Simulation summary

Experiment gives Pt (Fm-3m) a bulk modulus of 275.3 GPa. Within DFT (PBE), Pt (remark: doubtful) is found to have a bulk modulus of 246 GPa.
Within PET-OMat-S (machine-learned potential), La2O6TiV [Fm-3m] is found to have a bulk modulus of 177 GPa.
Br6CsRbSn [F-43m] was studied in PET-OMat-S (machine-learned potential), where its bulk modulus equals 8 GPa.
AlAsGaSb [R3m] was studied in DFT (PBE), where its bulk modulus equals 54 GPa.
Al2CoNi2Ti [Amm2] was studied in PET-OMat-S (machine-learned potential), where its bulk modulus equals 157 GPa.
Experimentally, InTe (I4/mcm) has a bulk modulus of 28.7 GPa (high-pressure diffraction). InTe [C2/m] was studied in DFT-LDA, where its bulk modulus equals 30 GPa.
B3CoNi2 [Amm2] was studied in PET-OMat-S (machine-learned potential), where its bulk modulus equals 270 GPa.
Within MACE-MPA-0 (machine-learned potential), As10Cu4Sn [R3m] is found to have a bulk modulus of 46 GPa.
Ge5PbSi3Zr [P1] was studied in PET-OMat-S (machine-learned potential), where its bulk modulus equals 54 GPa.
perovskite-type BLaRh3 (under 4 GPa) was studied in DFT (PBE), where its bulk modulus equals 182 GPa.
Experimentally, N4Zr3 (I-43d) has a bulk modulus of 217 GPa (give or take 20, corrected for porosity, by picosecond laser ultrasonics, on a porous, oxygen-bearing polycrystal). N4Zr3 [Fd-3m] was studied in MACE-MPA-0 (machine-learned potential), where its bulk modulus equals 176 GPa.
When Fe (Im-3m) is measured, the bulk modulus is 168 GPa (293 K). Within r2SCAN meta-GGA, bcc Fe [Im-3m] is found to have a bulk modulus of 179 GPa.
GeSnO4 [Cmmm] was studied in DFT (PBE), where its bulk modulus equals 188 GPa.
Experimentally, AlP (F-43m) has a bulk modulus of 95 GPa. wurtzite AlP was studied in DFT-LDA, where its bulk modulus equals 90 GPa.
Within GFN1-xTB (tight binding), Ga7N2P5 [R3m] is found to have a bulk modulus of 72 GPa.
GaInN2 [P3m1] was studied in DFT-LDA, where its bulk modulus equals 166 GPa.
Within PET-OMAD-S (machine-learned potential), Pd2PtSi4Ti [Pm] is found to have a bulk modulus of 157 GPa.
Ge2Os2Th [I4/mmm] was studied in r2SCAN meta-GGA, where its bulk modulus equals 178 GPa.
Within MACE-MPA-0 (machine-learned potential), BaCaHf2O6 [P4mm] (P4mm ordered phase, 67% dissimilar pairs) (remark: doubtful: the cell is unstable against strain in DFT) is found to have a bulk modulus of 142 GPa.
Within PET-OMat-S (machine-learned potential), Sb2Th [P4/nmm] is found to have a bulk modulus of 72 GPa.
When O2V (monoclinic M1, P21/c) is measured, the bulk modulus is 194 GPa (single crystal, 300 K, single-crystal XRD equation of state). tetragonal rutile O2V was studied in r2SCAN meta-GGA, where its bulk modulus equals 245 GPa.
Within r2SCAN+rVV10, Al3Ir [Pm-3m] is found to have a bulk modulus of 174 GPa.
Cu3Br2I [I4/mmm] was studied in GFN1-xTB (tight binding), where its bulk modulus equals 69 GPa.
zinc-blende SiGe [F-43m] was studied in DFT-LDA, where its bulk modulus equals 86 GPa.
In experiments on Sn (Fd-3m), the bulk modulus is 43 GPa (diamond cubic (alpha)). diamond cubic Sn was studied in GFN1-xTB (tight binding), where its bulk modulus equals 59 GPa.
Within DFT (PBE), Sc2GaAlO6 [R3] is found to have a bulk modulus of 175 GPa.
Measurements on HCrO2 (Pmn21) find a bulk modulus of 191 GPa (300 K, synchrotron X-ray diffraction to 6.2 GPa). HCrO2 [Pnma] was studied in SevenNet-0 (machine-learned potential), where its bulk modulus equals 147 GPa.
CoFePd2 [Cm] was studied in MACE-MPA-0 (machine-learned potential), where its bulk modulus equals 158 GPa.
Cd3HgS3Se [P3m1] was studied in Stillinger-Weber (force field), where its bulk modulus equals 59 GPa.
BaNb2O6Sr [Fm-3m] was studied in MACE-MPA-0 (machine-learned potential), where its bulk modulus equals 163 GPa.
Within SevenNet-0 (machine-learned potential), Fe2Co3Cu3 [P-4m2] is found to have a bulk modulus of 170 GPa.
Within PBE+D3(BJ), AsCd2Cl [R3m] is found to have a bulk modulus of 30 GPa.